Calculated properties

SnScLi (space group F-43m) by HSE06 -> calculated min. direct gap 1.38 eV, calculated density 3.76 g/cm3, energy relative to the most stable decomposition products 212 meV per atom
IrRh2 (space group I4_1/amd) by r2SCAN -> calculated density 15.88 g/cm3, energy relative to the most stable decomposition products 11 meV per atom, cohesion energy 6.02 eV/atom, DOS(EF) 1.06 per eV per atom
Mg6GeSb (space group P4/nmm), pair: Ge Sb by PET-MAD, in a cluster expansion on structures that the potential relaxed and DFT didn't (remark: or higher) -> T for full site disorder (MLIP-based CE) 4000 K
YScTi (space group P63/mmc), start: r²SCAN by G0W0 from r2SCAN -> inelastic lifetime τ of 2 eV electrons in the G0W0 approximation 3.3 fs, electron λ_inel (2 eV, G₀W₀) 0.4 nm, G0W0 hole lifetime at 2 eV 1.5 fs, hot-hole inelastic mean free path λh at 2 eV from one-shot GW 0.4 nm, electron λ_inel (5 eV, G₀W₀) 0.2 nm
MgNi3O4 (space group Pm-3m), temperature: 300, grain: 20 by Boltzmann equation in r2SCAN+U (remark: without scattering by spins) -> κl,avg (300 K, phonon BTE, r2SCAN+U) 45.97 W/m-K, smallest principal value of the lattice thermal conductivity tensor at 300 K from the Boltzmann transport equation with r²SCAN+U 45.97 W/m-K, ratio of κph along the most conductive direction to that along the least conductive (300 K, Boltzmann equation, r²SCAN+U) 1.00, average κ_lat (r2SCAN+U, 300 K, grain size 20 nm) 8.7 W/m-K
ordered Mg0.75Hg0.25Po (space group P-43m) by r2SCAN+rVV10 -> calculated band gap 0.6 eV
Al2BiYS6 (space group Pmn2_1) by r2SCAN -> ΔEf -1.3 eV/atom
PtLi2Si3 (space group P6_3/mmc), (10-10) face by r2SCAN -> surface formation energy 1.1 J m-2
Ta3SrO6 (space group Immm) by r2SCAN -> shear modulus G 111 GPa, modulus of elasticity in tension 279 GPa
Ti6ZrN7 (space group R-3), spin-orbit: if heavy by anisotropic Eliashberg theory in r2SCAN -> anisotropic Eliashberg Tc (r2SCAN, with any spin-orbit correction) 5.1 K
AlB2 (space group I4_1/amd) by G0W0 from r2SCAN -> inelastic lifetime τ of 2 eV electrons in the G0W0 approximation 13.9 fs, electron λ_inel (2 eV, G₀W₀) 14.3 nm, electron λ_inel (5 eV, G₀W₀) 3.6 nm, G0W0 hole lifetime at 2 eV 10.1 fs, hot-hole inelastic mean free path λh at 2 eV from one-shot GW 10.0 nm
BeTi3B5 (space group Pmma) by r2SCAN -> calculated density 4.30 g/cm3, energy relative to the most stable decomposition products 22 meV per atom, cohesion energy 6.37 eV/atom, DOS(EF) 0.22 per eV per atom
Bi2Sb (space group Imma), (010) face by r2SCAN+rVV10 -> surface formation energy 0.4 J m-2
MoZn2 (space group P63/mmc) by r2SCAN with the coupling to phonons -> r2SCAN Sommerfeld coefficient 4.93 mJ/(mol K²)
CdGe7Te8 (space group R3m), temperature: 300 by r2SCAN+rVV10 -> lattice thermal conductivity along the most conductive direction at 300 K (BTE, r2SCAN) 1.33 W/m-K, average LTC at 300 K excluding isotope scattering, from r2SCAN Boltzmann transport calculations 1.21 W/m-K, four-phonon contribution to the total scattering rate of heat-carrying phonons at 300 K (BTE, r2SCAN) 14.0 %, r2SCAN BTE mean free path Λ50 at 50% thermal conductivity accumulation at 300 K 9.9 nm, r2SCAN-BTE κl ∥ a at 300 K 1.33 W/m-K, b-axis κl at T = 300 K obtained by solving the BTE with the r²SCAN functional 1.33 W/m-K
SnNaKSi3As6 (space group P-1) by r2SCAN -> B0 35 GPa
Rb2BiSbF8 (space group P21) by r2SCAN -> r2SCAN high-frequency relative permittivity 2.56
BeNaP (space group P6_3/mmc) by TASK -> calculated band gap 2.4 eV
GaNdO3 (space group Pnma), wavelength: 193, thickness: 2000, diameter: 80, bias: 5, gap: HSE06, bands: semilocal by AMSET (on r2SCAN's bands) -> electron mobility in the photodiode 82.5 cm²/(V s), hole mobility in the photodiode 5.4 cm²/(V s)
Co3P (space group P4/nmm), (102) surface by r2SCAN -> surface formation energy 2.2 J m-2
GaGe2Si2As (space group P2_12_12_1) by r2SCANh -> ΔEf -0.1 eV/atom
TaLi6Te4I3 (space group R3) by PBE0 -> atomic volume 32 Å3/atom
Re2CdO8 (space group P-3m1) by optB86b-vdW -> calculated density 5.85 g/cm3, energy relative to the most stable decomposition products -107 meV per atom; vs measured: Re2CdO8 (phase not stated): density 5.99 g/cm³
Cu2ZnS3 (space group Cc) by r2SCAN -> ΔEf -0.5 eV/atom
La2Ti2O7 (space group P21), (001) surface by r2SCAN -> surface formation energy 0.7 J m-2
CuSeO3 (space group Pbca) by r2SCAN+U -> maximum local moment m_max 0.72 μB, μ_0M_s 0.00 T, ferromagnetic stabilization energy relative to the lowest competing magnetic order -16 meV per magnetic atom; vs measured: CuSeO3 (Pnma): saturation moment per atom 0.14 μB (powder, magnetometry); CuSeO3 (monoclinic, P21/c): ordered moment 0.46 μB (for Cu, 1.5 K, neutron diffraction)
SrSb2Te6Se4 (space group C222_1) by HSEsol -> net magnetic moment μ 0.0 μB/atom
Sc5InSn3Se12 (space group P3m1) by r2SCAN+rVV10 -> ΔEf -1.3 eV/atom
Ti3Bi2Gd2O12 (space group Pc) by r2SCAN+U -> atomic volume 13 Å3/atom
BaC6F (space group P6_3/mmc) by r2SCAN -> calculated band gap 0.0 eV
Ga4Na3CsSb16 (space group Pm) by r2SCAN+rVV10 -> ΔEf -0.2 eV/atom
HfSrO3 (space group R-3c) by r2SCAN -> high-frequency dielectric constant 4.08, frequency of the softest optical mode at the Brillouin-zone center -32 cm-1, highest Γ-point phonon frequency including LO–TO splitting 825 cm-1